{"compound": "CuSbS", "space_group": "Pmn2_1", "method": "GGA-PBEsol", "remark": "without LO-TO splitting", "maximum zone-center phonon frequency (no LO-TO splitting) [cm-1]": 302}
{"compound": "ceria (CeO2)", "space_group": "Fm-3m", "measured": "highest zone-centre phonon = 465 cm⁻¹ (fluorite)", "method": "LDA+U", "remark": "without LO-TO splitting", "maximum zone-center phonon frequency (no LO-TO splitting) [cm-1]": 460}
{"compound": "ZrZnCu4", "space_group": "F-43m", "method": "GGA-PBEsol", "remark": "without LO-TO splitting", "maximum zone-center phonon frequency (no LO-TO splitting) [cm-1]": 352}
{"compound": "W3TaSe4Te4", "space_group": "Pmm2", "method": "rVV10", "remark": "without LO-TO splitting", "maximum zone-center phonon frequency (no LO-TO splitting) [cm-1]": 253}
{"compound": "Co7Ga", "space_group": "Fm-3m", "method": "GGA-PBEsol", "remark": "without LO-TO splitting", "maximum zone-center phonon frequency (no LO-TO splitting) [cm-1]": 298}
{"compound": "BaSrCa2Bi2O", "space_group": "I4mm", "method": "r²SCAN", "remark": "without LO-TO splitting", "maximum zone-center phonon frequency (no LO-TO splitting) [cm-1]": 302}
{"compound": "In2Al2NP3", "space_group": "Amm2", "system": "on the lattice of In2Al2NAs3", "method": "r²SCAN", "remark": "without LO-TO splitting", "maximum zone-center phonon frequency (no LO-TO splitting) [cm-1]": 536}
{"compound": "B19 TiPd", "space_group": "Pmma", "method": "HSE12", "remark": "without LO-TO splitting", "maximum zone-center phonon frequency (no LO-TO splitting) [cm-1]": 248}
{"compound": "YHBrI", "space_group": "P63mc", "system": "-2% uniaxial strain along [0001]", "method": "PET-OMAD-S+D3(BJ) (machine-learned potential)", "remark": "without LO-TO splitting", "maximum zone-center phonon frequency (no LO-TO splitting) [cm-1]": 1051}
{"compound": "ErCoAg", "space_group": "Imma", "method": "PET-OMat-S (machine-learned potential)", "remark": "without LO-TO splitting", "maximum zone-center phonon frequency (no LO-TO splitting) [cm-1]": 249}
{"compound": "IrRhIn2", "space_group": "Fm-3m", "method": "BEEF-vdW", "remark": "without LO-TO splitting", "maximum zone-center phonon frequency (no LO-TO splitting) [cm-1]": 162}
{"compound": "Fr2KBiH2F4", "space_group": "I4/mmm", "method": "r²SCAN", "remark": "without LO-TO splitting", "maximum zone-center phonon frequency (no LO-TO splitting) [cm-1]": 1261}
{"compound": "CsInW2O8", "space_group": "P-3m1", "method": "r²SCAN", "remark": "without LO-TO splitting", "maximum zone-center phonon frequency (no LO-TO splitting) [cm-1]": 1019}
{"compound": "Au2CuSn", "space_group": "R3m", "method": "r²SCAN", "remark": "without LO-TO splitting", "maximum zone-center phonon frequency (no LO-TO splitting) [cm-1]": 181}
{"compound": "Sc5SbP4", "space_group": "Immm", "method": "r²SCAN", "remark": "without LO-TO splitting", "maximum zone-center phonon frequency (no LO-TO splitting) [cm-1]": 340}
{"compound": "SnGeTiO6", "space_group": "P312", "method": "HSE", "remark": "without LO-TO splitting", "maximum zone-center phonon frequency (no LO-TO splitting) [cm-1]": 755}
{"compound": "Sc3Zn2Ga", "space_group": "P-3m1", "system": "(0001) in-plane biaxial strain of +0.8%", "method": "GGA-PBEsol", "remark": "without LO-TO splitting", "maximum zone-center phonon frequency (no LO-TO splitting) [cm-1]": 239}
{"compound": "InAlPSb", "space_group": "R3m", "method": "SOGGA", "remark": "doubtful: differences from other cells or methods may come from unequal k-meshes, smearings or other settings; without LO-TO splitting", "maximum zone-center phonon frequency (no LO-TO splitting) [cm-1]": 423}
{"compound": "SnGe6C", "space_group": "P3m1", "method": "GFN1-xTB (tight binding)", "remark": "without LO-TO splitting", "maximum zone-center phonon frequency (no LO-TO splitting) [cm-1]": 510}
{"compound": "InZrAg", "space_group": "P63/mmc", "method": "GGA-PBEsol", "remark": "without LO-TO splitting", "maximum zone-center phonon frequency (no LO-TO splitting) [cm-1]": 205}
{"compound": "LiSi2P3", "space_group": "Imm2", "system": "+1.5% shear strain between [001] and [100]", "method": "HSE", "remark": "without LO-TO splitting", "maximum zone-center phonon frequency (no LO-TO splitting) [cm-1]": 536}
{"compound": "silver sesquioxide", "space_group": "Fdd2", "system": "(100) in-plane biaxial strain of -1%", "method": "r²SCAN", "remark": "without LO-TO splitting", "maximum zone-center phonon frequency (no LO-TO splitting) [cm-1]": 588}
{"compound": "InAlSe2", "space_group": "C2/m", "method": "HSE", "remark": "without LO-TO splitting", "maximum zone-center phonon frequency (no LO-TO splitting) [cm-1]": 446}
{"compound": "BaPt3", "space_group": "R-3m", "method": "PET-OMat-S (machine-learned potential)", "remark": "without LO-TO splitting", "maximum zone-center phonon frequency (no LO-TO splitting) [cm-1]": 157}